DFT results

According to GGA-PBE, Ni2PI (space group Cm) (+3.6% equibiaxial strain in (001)) has a volume per atom of 19.0 Å³/atom.
At the GGA-PBE level, zinc sulfide (space group P6_3mc) (P63mc (form 1) before relaxation) shows a volume per atom of 20.5 Å³/atom. Measurements on ZnS (4-layer polytype, P63mc) find a volume of 19.81 Å³/atom (diffraction).